Simulation summary

r2SCAN meta-GGA run on Mn3Co4Ge [I4/mmm] finished: volume = 11.5 Å³ per atom
r2SCAN meta-GGA run on PdZn [Cmmm] finished: volume = 14.0 Å³ per atom [measured: PdZn (P4/mmm): volume = 14.06 Å³/atom (diffraction)]
r2SCAN+rVV10 run on RbGeI3 (rubidium germanium iodide) [Pna2_1] finished: volume = 40.6 Å³ per atom [measured: RbGeI3 (Pm-3m): volume = 43.07 Å³/atom (diffraction)]
HSE06 hybrid DFT run on ZnSb2O4 (zinc antimonite) [P4_2/mbc] finished: volume = 15.8 Å³ per atom [measured: volume = 15.28 Å³/atom (diffraction)]
vdW-DF3-opt2 run on PdRe2O8 [C2/c] finished: volume = 15.8 Å³ per atom
r2SCAN meta-GGA run on ZnSi4C3N2 [Cmc21] finished: volume = 10.3 Å³ per atom
r2SCAN meta-GGA run on La3RhO7 [Cmcm] finished: volume = 14.4 Å³ per atom
r2SCAN+D4 run on 2H β-gallium(II) selenide finished: volume = 24.6 Å³ per atom [measured: volume = 24.13 Å³/atom (diffraction)]
r2SCAN+U run on Ca8Cr3RhV4O24 [P-1] finished: volume = 10.7 Å³ per atom
HSE06 hybrid DFT run on cubic LAO [Pm-3m] finished: volume = 10.8 Å³ per atom [measured: volume = 11.11 Å³/atom (diffraction)]
r2SCAN meta-GGA run on Fe2Ga [Immm] finished: volume = 12.4 Å³ per atom
r2SCAN meta-GGA run on IrSi3As3 [Pmn21] finished: volume = 18.6 Å³ per atom
r2SCAN meta-GGA run on Ti3Be7Si2 [C2] finished: volume = 10.7 Å³ per atom
r2SCAN meta-GGA run on Y2Sc2Zr2BeB11 [P-6m2] finished: volume = 11.1 Å³ per atom
r2SCAN meta-GGA run on Ta3Ga [Pm-3n] finished: volume = 17.1 Å³ per atom
r2SCAN+rVV10 run on PdIn [P63/mmc] finished: volume = 19.9 Å³ per atom
r2SCAN meta-GGA run on Mg2Mn3Mo5N10 [R3m] finished: volume = 9.9 Å³ per atom
GGA-PBEsol run on Hf2Ti4Os5Hg [P4/mmm] finished: volume = 15.8 Å³ per atom
r2SCAN+rVV10 run on CsZnSb [P6_3/mmc] finished: volume = 35.6 Å³ per atom
r2SCAN meta-GGA run on Na4WO5 [P-1] finished: volume = 11.8 Å³ per atom
r2SCAN meta-GGA run on Sc4SbSeBr4 [P-3m1] finished: volume = 26.4 Å³ per atom
r2SCAN meta-GGA run on Y8Rh7 [Pm-3m] finished: volume = 21.2 Å³ per atom
r2SCAN meta-GGA run on NaMgGeTe3 [P-31m] finished: volume = 30.6 Å³ per atom
r2SCAN+rVV10 run on In4S5 [R-3m] finished: volume = 22.2 Å³ per atom
r2SCAN meta-GGA run on CuAl2-type Zr2Fe, non-spin-polarized finished: volume = 18.6 Å³ per atom [measured: Zr2Fe (I4/mcm): volume = 19.01 Å³/atom (diffraction)]
r2SCAN meta-GGA run on ScMo3B8 [P6/mmm] finished: volume = 8.9 Å³ per atom
r2SCAN meta-GGA run on MnTi2O6 [Pnnm] finished: volume = 10.0 Å³ per atom
r2SCAN meta-GGA run on ordered ZnZr0.9375Ti0.0625N2 [Pm] finished: volume = 13.4 Å³ per atom
r2SCAN meta-GGA run on Nb4C3N [I4/mmm] finished: volume = 11.1 Å³ per atom
r2SCAN meta-GGA run on Hf6TaN8 [Fm-3m] finished: volume = 12.0 Å³ per atom
r2SCAN meta-GGA run on ScMg4Al3B16 [P6/mmm] finished: volume = 9.1 Å³ per atom
r2SCAN meta-GGA run on Sr6YGa(BO3)6 [R-3] finished: volume = 12.2 Å³ per atom